Computed values

Formula	Space group	System	Method	Result	experiment
HgIn	P-3m1	-	r2SCAN+rVV10	mean atomic volume 25 Å³ per atom	HgIn (R-3m): volume 24.12 Å³/atom (diffraction)
α-sodium thioantimonate	-	-	an independent-particle absorption spectrum (r2SCAN, shifted to HSE06's gap)	high-frequency dielectric constant ε∞ in the independent-particle approximation 4.56; IPA birefringence Δn(0) in the static limit 0.019; n(0) (IPA) 2.14; Abbe number 14.0; variation of the optical absorption onset with polarisation 0.11 eV; calculated energy of the absorption threshold above the fundamental gap 0.39 eV	-
Li2O11Si5	C2	-	r2SCAN, of the electrons alone, at long wavelengths	double refraction 0.024; index of refraction (n) 1.489	-
Li2S3Si	Cmc21	-	DFT (r2SCAN)	maximum electromechanical coupling coefficient k_t² 1.7 %; highest longitudinal piezoelectric charge constant 6.6 pC/N; piezoelectric coefficient e33 along the direction of its maximum 0.29 C/m2; maximum effective transverse piezoelectric coefficient e31,f 0.29 C/m2; highest longitudinal piezoelectric g constant 94.8 mV m/N; maximum energy harvesting figure of merit e31,f²/ε 1.3 GPa	-
sodium sulphide	P63mc	-	DFT-PBEsol	mean atomic volume 22 Å³ per atom	Na2S (Fm-3m): volume 23.39 Å³/atom (diffraction)
garnet-type Ca3Ge3Lu2O12	-	temperature: 300	Boltzmann equation in PET-MAD, on a structure that the potential relaxed and DFT didn't	average κL at 300 K (MLIP, BTE) 3.04 W m-1 K-1; κph at 300 K along the most thermally conductive direction, from the BTE using a machine learning potential (MLP) 3.04 W m-1 K-1; lowest directional lattice thermal conductivity at 300 K from the Boltzmann transport equation with a machine-learning interatomic potential 3.04 W m-1 K-1; κL anisotropy (max/min) at 300 K from the phonon BTE with an ML potential 1.00; average isotopically pure lattice thermal conductivity at 300 K (BTE, machine-learning potential) 3.05 W m-1 K-1; MLIP-BTE average phonon linewidth normalized by frequency at 300 K 1.9 %	-
AlMg3Sr2	R-3m	-	DFT (r2SCAN)	density 2.62 g/cm³; energy relative to the most stable decomposition products 30 meV atom⁻¹; cohesive energy per atom 2.18 eV/atom; DOS at EF 0.67 per eV per atom	-
ScAlTe	P4/nmm	-	DFT-PBEsol	density 5.05 g/cm³; DOS at EF 0.80 per eV per atom	-
gallium monoxide	Pnnm	-	hybrid DFT (HSE06)	calculated band gap Eg 2.9 eV	-
AsBeRb	C2/m	-	HSE06, of the electrons alone, at long wavelengths	double refraction 0.614; index of refraction (n) 2.285	-
Hg4B4O8·H2O	C2	-	hybrid DFT (HSE06)	calculated band gap Eg 4.3 eV	-
O4SbSc	Cmmm	-	DFT (r2SCAN)	r2SCAN BTE coherent share of κ_lat at 300 K 1 %; κph anisotropy ratio (max/min, 300 K, r2SCAN-BTE) 2.60; worst-direction phonon thermal conductivity kph at 300 K (Boltzmann transport, r2SCAN) 20.30 W m-1 K-1; mean relative phonon linewidth at 300 K (BTE, r2SCAN) 0.9 %; κL along the highest-κ direction at 300 K (r2SCAN, BTE) 52.79 W m-1 K-1; Λ at κ_cum/κL = 0.5 (r2SCAN phonon BTE, 300 K) 65.3 nm	-
gadolinium fluoride	P63/mmc	-	DFT (r2SCAN)	density 7.35 g/cm³; energy relative to the most stable decomposition products 48 meV atom⁻¹; cohesive energy per atom 6.03 eV/atom	GdF3 (Pnma): density 7.047 g/cm³
Al2C2Ca	P-3m1	-	DFT (r2SCAN)	magnetization M 0.0 Bohr magnetons per atom	-
Al4P2S3	Cmc21	-	hybrid DFT (HSE06)	calculated band gap Eg 3.0 eV	-
iodyl fluoride	Cc	-	DFT (r2SCAN)	heat of formation -0.7 eV/atom	-